compound; space group; system; theory; bulk modulus [GPa]; lab value
Ca4Pd3PtZn2 intermetallic; #5; -; DFT (PBEsol); 75; -
gold iodide AuI; #63; -; r2SCAN+D3(BJ); 14; AuI (P42/ncm): bulk modulus 18.1 GPa (295 K, synchrotron powder XRD in a diamond-anvil cell to 3.3 GPa)
LuVAsO; #51; -; DFT (PBEsol); 102; -
C4Cl3CoO4Ge; #146; at the lattice parameters of C4Cl3CoO4Si; PET-OMAD-S+D3(BJ) (machine-learned potential); 9; -
RhPd5 intermetallic; #65; -; r2SCAN meta-GGA; 199; -
TaAg intermetallic; #123; -; SevenNet-l3i5 (machine-learned potential); 165; -
SrHg2P2; P-3m1; -; PET-MAD-S 1.6 (machine-learned potential); 54; -
In6GaP7; R3; -; SevenNet-l3i5+D3(BJ) (machine-learned potential); 62; -
LiNdSe2; R-3m; -; SevenNet-0 (machine-learned potential); 39; -
Hf4Zr2CoBi2; Amm2; -; MACE-MPA-0 (machine-learned potential); 113; -
Ni6AgAuZn4 intermetallic; #139; -; PET-OMat-S (machine-learned potential); 148; -
FeCo2Al3 intermetallic; #139; ordered I4/mmm structure with 67% unlike-atom pairs; r2SCAN meta-GGA; 199; -
copper vanadium gallium oxide Cu2VGaO4; #187; -; MACE-MPA-0 (machine-learned potential); 136; -
ZrCo2Al intermetallic; #225; at the lattice parameters of ZrCo2Ga; r2SCAN meta-GGA; 174; -
V8Ni intermetallic; #139; -; MEAM (force field); 170; -
indium bismuth sulfide In2BiS; #123; -; DFT (PBEsol); 56; -
ordered Cs0.5K2.5As; #156; at the lattice parameters of CsK5P2; DFT (PBEsol); 18; -
KPH; #1; -; HSE06 hybrid DFT; 12; -
Ag2CuSn intermetallic; #123; -; PET-OMat-S (machine-learned potential); 80; -
epsilon-InSe; P-6m2; -; PET-MAD-S 1.6+D3(BJ) (machine-learned potential); 29; InSe (3-layer polytype, R3m): bulk modulus 35 GPa (ultrasonic measurement)
UNi2P2O10; P-1; -; DFT (PBEsol); 101; -
MoAl5 intermetallic; #155; -; HSE06 hybrid DFT; 129; -
Y2Zn2Cu intermetallic; #12; at the lattice parameters of La2Zn2Cu; DFT (PBEsol); 44; -
Mg3La3NiPd2; P-62m; -; PET-OMat-S (machine-learned potential); 57; -
Mg3MnO4; Cmmm; -; PET-OMat-S (machine-learned potential); 144; -
Sc5C3N; #186; -; DFT (PBEsol); 125; -
lanthanum rhodium platinum silicide LaRhPtSi2; #129; -; DFT (PBEsol); 159; -
Nb5Sn; Cmmm; -; HSE06 hybrid DFT; 176; -
sodium silver phosphide Na2AgP; #63; -; PET-OMAD-S (machine-learned potential); 32; -
strontium silver germanide SrAg4Ge3; #123; -; DFT (PBEsol); 78; -
C2H6N10S2; #2; -; rVV10; 24; -
FeMnPtAu5 intermetallic; #25; -; r2SCAN meta-GGA; 153; -